Computed values

crystal; space group; case; method; remark; result; lab value
LiIBr2; P6_3/mmc; -1% [1-100] uniaxial strain; DFT (LDA); -; calculated bandgap energy 0.5 eV; -
SbPO5; P4/nmm; -; DFT-PBEsol; -; CBM effective mass 0.31 m₀; -
MgAg4Zn2Ga; P4/mmm; -; optPBE-vdW; -; volume 17 Å³ per atom; -
CdHgZn2Se4; Cm; +2% [100] uniaxial strain; DFT-PBEsol; without LO-TO splitting; top zone-centre optical mode 210 cm^-1; -
InAlN2; R3m; -; DFT (r2SCAN); -; "lowest ω_opt(Γ) (< 0 if imaginary) 144.5 cm^-1; orientation-averaged phonon thermal conductivity at 300 K 82.71 W/mK; κL perpendicular to c at 300 K 91.05 W/mK; κL,c(300 K) 66.04 W/mK; direction-averaged lattice contribution to the thermal conductivity at 300 K with every element isotopically pure 83.66 W/mK"; -
CaB2SiO6; R-3; -; PET-MAD-S 1.6 (machine-learned potential); -; volume 9 Å³ per atom; -
Mg6SnPbNF; F-43m; -; DFT-PBEsol; -; lowest ω_opt(Γ) (< 0 if imaginary) 37.22 cm^-1; -
C4BiSbO6; Cm; -; HSE06+D3; -; "average bond length from Bi to its 5 closest atoms 2.266 Å; average bond length from Sb to its 5 closest atoms 2.217 Å"; -
Cd2Zn3Se4Te; R3m; -; DFT (r2SCAN); -; enthalpy of formation -0.7 eV atom⁻¹; -
W3MoS4Te4; P3m1; -; PET-OMAD-S+D3(BJ) (machine-learned potential); without LO-TO splitting; top zone-centre optical mode 418 cm^-1; -
α-Sr2VO4; -; -; DFT-PBEsol; -; "density of states within about 0.2 eV of the Fermi energy 0.324 states/eV per atom; spin polarization around the Fermi energy 82.46 %; largest on-site spin moment 0.632 Bohr magnetons"; -
InAl3P4; I-42m; -; mBEEF; -; calculated smallest valence-to-conduction band gap at the same k-point 2.291 eV; -
Lu2Mn3NiSi4; C222; -; v2-sregTM; -; calculated bandgap energy 0.0 eV; -
CsSnH; Ama2; -; BLYP; -; volume 38 Å³ per atom; -
InAlB2P4; Pmm2; 10 GPa; hybrid DFT (HSE06); -; volume 15 Å³ per atom; -
2H-MoTe2; P63/mmc; -; GW (G₀W₀@PBEsol); -; calculated smallest valence-to-conduction band gap at the same k-point 1.275 eV; smallest direct gap = 1.03 eV (room-temperature photoluminescence)